Calculated properties

| Formula | Space group | Case | measured | Theory | Result |
|---|---|---|---|---|---|
| trigonal B4P3Sb | P3m1 | +0.5% uniaxial strain along [1-100] | - | HSE12s | average volume per atom 13.1 Å3/atom |
| LuC8 | P6/mmm | on the lattice of LaC8 | - | N12-SX | calculated bandgap energy 0.00 eV |
| monoclinic CdHgSTe | Cm | +1.2% shear strain between [010] and [001] | - | HSE12 | calculated smallest direct gap 0.910 eV; ΔE vs. the undeformed cell 0.249 meV/atom; shear component of the stress tensor 0.221 GPa |
| gamma-magnesium orthogermanate | - | +3% uniaxial strain along [001] | unstrained Mg2GeO4 (Fd-3m): volume 10.01 Å³/atom (diffraction) | rigid-ion Morse (force field) | average volume per atom 10.5 Å3/atom |
| Sc2RuAgC | P4/mmm | - | - | vdW-DF2 | E_f -0.48 eV atom⁻¹ |
| rhombohedral In2Al3P2Sb3 | R3m | - | - | r2SCAN+D4 | E_f -0.28 eV atom⁻¹ |
| BeO | Pm-3n | - | BeO (wurtzite, P63mc): band gap 10.6 eV | evGW0@r2SCAN | calculated bandgap energy 7.98 eV |
| tetragonal lead tin telluride (Pb4SnTe5) | I4/mmm | - | - | r2SCAN | average volume per atom 34.4 Å3/atom |
| delta-TaNO | - | -3% biaxial strain in the (001) plane | unstrained TaNO (P21/c): band gap 2.4 eV (powder, metal-loaded photocatalyst) | MS0 | calculated bandgap energy 2.08 eV |
| tetragonal intermetallic BaInAu2Zn | I-4m2 | - | - | MACE-MPA-0 (machine-learned potential) | E_f -0.52 eV atom⁻¹ |
| tetragonal ordered Mg0.5Cd0.5Sc | P4/mmm | - | - | r2SCAN | lowest zone-center optical phonon frequency (negative if imaginary) 76.63 cm⁻¹; phonon-induced electrical resistivity parallel to the basal plane at 300 K 42.12 uOhm cm; c-axis resistivity due to electron-phonon scattering at 300 K 23.48 uOhm cm; EPC constant λ 0.485; electron mean free path λ (300 K) 5.534 nm |
| Al3NPAs | P3m1 | +2% uniaxial strain along [1-100], other dimensions held | - | CAM-B3LYP | calculated bandgap energy 2.87 eV |